r2SCANh run on K3Nb2AsSe11 (Cc), on the r2SCAN+rVV10 structure finished: calculated band gap = 1.96 eV
BLYP run on sulvanite (Cu3VS4) finished: volume = 21.7 Å³/atom; vs lab value: volume 19.59 Å³/atom (diffraction)
HSE06+D3 run on hexagonal GaS finished: calculated band gap = 2.18 eV; vs lab value: band gap 2.55 eV (derivative of transmittance and reflectance spectra)
MS2 run on B2 TiNi finished: lattice constant a = 2.987 Å; vs lab value: a = 3.02 Å (CsCl type)
revTPSS run on CsPbI2Br (Pnma) finished: lattice constant a = 9.054 Å, lattice constant b = 11.747 Å, lattice constant c = 8.717 Å
PBE0 run on beta-AgI (P63mc) finished: elastic constant C33 = 38.2 GPa, elastic constant C44 = 4.9 GPa, elastic constant C66 = 5.3 GPa; vs lab value: C33 35.4 GPa (β, single crystal, 298 K, constant electric field), C44 3.73 GPa (β, single crystal, 298 K, constant electric field), C66 3.99 GPa (wurtzite, 298 K)
r2SCANh run on Nd3Ni13B2 (P6/mmm) finished: formation energy = -0.34 eV/atom
optB88-vdW run on PbSiO3 (P2/c) finished: volume = 15.1 Å³/atom; vs lab value: volume 14.79 Å³/atom (diffraction)